First-principles data

[r²SCAN0] HgSc2Se2Te2 in C2, +3% biaxial strain in the (001) plane: computed E_g = 2.66 eV
[PET-OMAD-S+D3(BJ) (machine-learned potential)] tetragonal SiS2 in I-42d: volume per atom = 20.2 Å³ per atom [lab value: volume 21.34 Å³/atom (diffraction)]
[r2SCAN] NaGeO6I in P312, trigonal, biaxially strained by -2% in the (0001) plane: volume per atom = 12.1 Å³ per atom
[r2SCAN] ScZr3 in P4/mmm, tetragonal: minimum optical phonon frequency ω_min at the Γ point (imaginary modes negative) = 87.09 cm^-1
[PBEsol] Na2AgAuF4 in Pm, monoclinic: density ρ = 6.434 g/cm^3, average nearest-neighbor distance ⟨d_NN⟩ = 2.214 angstrom, a-axis length = 4.412 angstrom, lattice parameter b = 3.212 angstrom, c = 8.044 angstrom, β (conventional cell) = 104.9 °
[HSE06] Ba2CrNbS4O2 in I4/mmm, tetragonal (remark: not the ground state): volume per atom = 19.3 Å³ per atom
[r²SCAN+D3(BJ)-ATM] lithium magnesium borate (LiMgBO3) in P-1, triclinic, constrained to the LiCdBO3 lattice: computed lowest direct bandgap = 4.919 eV
[HSE12s] CrSnS2 in R-3m (remark: not the ground state): computed E_g = 0.00 eV
[PBEsol] Ca4MgTe2S3 in Imm2, orthorhombic (remark: doubtful: the cell and its end members may not have kept one structure): mixing energy relative to Ca4MgS5 and Ca4MgTe5 in the Immm structure = 74.06 meV/atom
[r2SCAN] Sn2Ge3S2Se3 in R3m, rhombohedral: volume per atom = 24.6 Å³ per atom
[r2SCAN] AuAg2 in C2/m, -2.25% biaxial strain in the (001) plane, other dimensions held: computed E_g = 0.00 eV
[LDA] L12 HfPt3 in Pm-3m, -2.25% biaxial strain in the (001) plane, other dimensions held (remark: without LO-TO splitting): highest phonon wavenumber at q = 0 (without LO–TO splitting) = 200 cm^-1
[PBEsol] Ta2Ti3Ge in R-3m, on the lattice of Ta2V3Ge (remark: doubtful): electrical resistivity at 300 K = 165.3 μΩ·cm
[PET-OMat-S (machine-learned potential)] ScNb2Ru3 in P4/mmm (remark: without LO-TO splitting): highest phonon wavenumber at q = 0 (without LO–TO splitting) = 279 cm^-1
[HSE06] ZrSiCSn in P3m1, trigonal: DOS near E_F (about ±0.2 eV) = 0.386 states/eV per atom, ⟨v_F⟩ = 3.516 10⁵ m/s
[r2SCAN] Al6NP4As in P3m1: volume per atom = 19.1 Å³ per atom
[PBEsol] K2PdO2 in Cmc2_1, orthorhombic: computed E_g = 1.44 eV
[r²SCAN+D3(BJ)] O1-nickel dioxide in P-3m1, trigonal, shear strain of +3.6% between the [1-100] and [0001] directions: strain energy per atom = 0.359 meV/atom, shear stress τ = 0.306 GPa
[BEEF-vdW] Mo6PtCu in Pm-3: formation enthalpy = 0.03 eV per atom
[PET-MAD-S 1.6 (machine-learned potential)] B2AsP in P3m1, trigonal, 4/4 superlattice: average κ_L at 300 K = 303.2 W/mK, phonon thermal conductivity perpendicular to the c-axis at 300 K = 406.9 W/mK, c-axis lattice thermal conductivity at 300 K = 95.60 W/mK, isotopically pure lattice thermal conductivity κ_pure at 300 K, averaged over x, y and z = 324.1 W/mK
[PBEsol] RbPSSe2 in Immm, orthorhombic: volume per atom = 29.2 Å³ per atom
[PET-OMAD-S (machine-learned potential)] Sn2Cd3STe4 in R3m, rhombohedral: volume per atom = 34.5 Å³ per atom
[r2SCAN] Ta2Nb3 in Fmmm, orthorhombic: minimum optical phonon frequency ω_min at the Γ point (imaginary modes negative) = 52.36 cm^-1
[PBEsol+DMFT] Ni2GaSb in P-6m2, hexagonal: maximum dynamically screened moment of a d shell in the paramagnetic state = 0.049 μB, largest unscreened (instantaneous) d-shell local moment = 0.983 μB, ratio of the quasiparticle effective mass to the band mass = 1.221